| compound | space group | case | theory | result | experiment |
|---|---|---|---|---|---|
| rock-salt magnesium selenide | - | - | SCAN | volume 20.4 Å³/atom | - |
| CsCl-type TiFe | - | - | DFT-PBEsol | volume 12.4 Å³/atom | volume 13.18 Å³/atom (diffraction) |
| Pt5InP | P4/mmm | - | optB88-vdW | volume 16.4 Å³/atom | - |
| zinc-blende ZnSe | F-43m | - | DFT-PBE | volume 23.8 Å³/atom | volume 22.76 Å³/atom (diffraction) |
| 2H-carborundum | - | +1.5% equibiaxial strain in (10$\bar{1}$0) | Tersoff (force field) | energy relative to the unstrained cell 7.697 meV/atom; mean in-plane stress, positive in tension 7.755 GPa | - |
| cubic perovskite CsCaF3 | Pm-3m | - | DFT-PBEsol | calculated band gap 7.06 eV | - |
| O3-NaTiO2 | R-3m | - | DFT-PBE | volume 10.7 Å³/atom | - |
| TaNb$_2$ | I4/mmm | - | DFT-r2SCAN | elastic Debye temperature 250.9 K | - |